First-principles data

[DD-RSH-CAM] SrZrF6 [Fm-3m, #225]: computed E_gap = 14.08 eV
[M06-2X] La2Mn2O3Se2 [I4/mmm, #139]: computed E_gap = 5.86 eV; vs experiment: optical gap 1.38 eV (powder, absorption onset)
[DD-RSH-CAM] BaCuSeF [P4/nmm, #129]: computed E_gap = 3.34 eV; vs experiment: optical gap 3.0 eV (at about 300 K)
[HSE12] CdHgSeTe [R3m, #160], under biaxial strain of +3% in the (0001) plane, other dimensions fixed: computed E_gap = 0.41 eV